Computed values

PET-OMat-S (machine-learned potential) predicts that ZrTaNbVC4 in R3m, rhombohedral has an elastic constant C44 of 195.2 GPa. PET-OMat-S (machine-learned potential) predicts that ordered Sn0.5Si0.5C in R3m, rhombohedral has an elastic constant C44 of 104.6 GPa. MACE-MPA-0 (machine-learned potential) predicts that Sn6S5Se in P-3m1, trigonal has an elastic constant C44 of 33.25 GPa, a Poisson's ratio (Hill average) of 0.336, a longitudinal speed of sound in a polycrystal of 4.010 km/s, a transverse speed of sound in a polycrystal of 1.994 km/s and an elastic Debye temperature of 226.1 K. EAM (force field) gives AgCu3Al in R3m, rhombohedral an elastic constant C44 of 25.80 GPa, a Poisson's ratio (Hill average) of 0.383, a longitudinal speed of sound in a polycrystal of 4.336 km/s, a transverse speed of sound in a polycrystal of 1.891 km/s and an elastic Debye temperature of 262.6 K. GFN1-xTB (tight binding) gives wurtzite InN in P63mc, hexagonal an elastic constant C44 of 22.84 GPa, a Poisson's ratio (Hill average) of 0.335, a Vickers hardness (empirical estimate) of 4.310 GPa, a longitudinal speed of sound in a polycrystal of 4.325 km/s, a transverse speed of sound in a polycrystal of 2.156 km/s and an elastic Debye temperature of 277.8 K. Experimentally, it has a Vickers hardness of 11.2 GPa and a Debye temperature of 660 K (wurtzite, calorimetric, calorimetry). Experimentally, InN (P63mc) has a C44 of 55 GPa (film, grazing-incidence inelastic x-ray scattering). PET-OMat-S (machine-learned potential) predicts that PdAgSn2Al2 in P-6m2, hexagonal has an elastic constant C44 of 8.76 GPa, a Poisson's ratio (Hill average) of 0.421, a longitudinal speed of sound in a polycrystal of 3.448 km/s, a transverse speed of sound in a polycrystal of 1.271 km/s and an elastic Debye temperature of 155.8 K. MACE-MPA-0 (machine-learned potential) gives HfTi2N3 in P-3m1, trigonal an elastic constant C44 of 165.8 GPa, a Poisson's ratio (Hill average) of 0.254, a longitudinal speed of sound in a polycrystal of 7.324 km/s, a transverse speed of sound in a polycrystal of 4.206 km/s and an elastic Debye temperature of 638.7 K. PBE predicts that In2NAs in P-4m2, tetragonal has an elastic constant C44 of 33.85 GPa, a Poisson's ratio (Hill average) of 0.346, a Vickers hardness (empirical estimate) of 3.781 GPa, a longitudinal speed of sound in a polycrystal of 4.214 km/s, a transverse speed of sound in a polycrystal of 2.046 km/s and an elastic Debye temperature of 243.9 K.